{"compound": "Tl₂YBiS₄", "space_group": "P2/m", "method": "PET-OMAD-S (machine-learned potential)", "bulk modulus [GPa]": 47}
{"compound": "CSe₂", "space_group": "P3̄m1", "method": "BEEF-vdW", "density of states within about 0.2 eV of the Fermi level [states/eV per atom]": 0.634, "mean Fermi velocity [10⁵ m/s]": 5.703, "energy relative to the Cmce structure [meV/atom]": 867.2}
{"compound": "Nb₅Te₄", "space_group": "I4/m", "system": "ε_biax = -1% in the (001) plane", "method": "GGA-PBEsol", "calculated band gap [eV]": 0.00}
{"compound": "ZrMnGaC", "space_group": "P6̄m2", "method": "r²SCAN", "density of states within about 0.2 eV of the Fermi level [states/eV per atom]": 0.550, "spin polarisation near the Fermi level [%]": -27.80, "largest spin moment on one atom [μB]": 2.069}
{"compound": "Sr2SI2", "space_group": "R-3m", "method": "LDA", "remark": "without LO-TO splitting", "highest zone-center phonon frequency [cm-1]": 226}
{"compound": "RhSn₂", "space_group": "I4/mcm", "system": "ε_biax = +1% in the (001) plane", "method": "MACE-MPA-0 (machine-learned potential)", "volume [Å³/atom]": 20.4, "measured": "unstrained RhSn2 (I4/mcm): volume 19.37 Å³/atom (diffraction)"}
{"compound": "InAu2Sb", "space_group": "Pm", "method": "GGA-PBEsol", "density of states within about 0.4 eV of the Fermi level [states/eV per atom]": 0.391}
{"compound": "Li₄Tl₂Al₂Se₃S₅", "space_group": "P1", "method": "AM05", "calculated band gap [eV]": 1.85}
{"compound": "BaSrO₂", "space_group": "P6̄m2", "method": "GGA-PBEsol", "lattice constant a [Å]": 3.635, "lattice constant c [Å]": 6.366, "density [g/cm³]": 5.856, "mean distance to the nearest neighbour [Å]": 2.613, "shortest distance from O to its first shell of neighbours [Å]": 2.592, "longest distance from O to its first shell of neighbours [Å]": 2.678}
{"compound": "Nd2Co2Al", "space_group": "Immm", "method": "GGA-PBEsol", "remark": "doubtful", "calculated band gap [eV]": 0.00}
{"compound": "wurtzite HgS", "method": "Stillinger-Weber (force field)", "elastic constant C44 [GPa]": 21.88, "Poisson's ratio (Hill average)": 0.342, "longitudinal speed of sound in a polycrystal [km/s]": 3.623, "transverse speed of sound in a polycrystal [km/s]": 1.776, "elastic Debye temperature [K]": 202.7, "measured": "HgS (cinnabar, P3121): longitudinal speed of sound 2.4 km/s, transverse speed of sound 1.27 km/s; HgS (phase not stated): Debye temperature 152 K (calorimetric, extrapolated to 0 K)"}
{"compound": "C₆Cl₄BrNO", "space_group": "P2₁", "method": "LDA", "formation energy [eV/atom]": -0.13}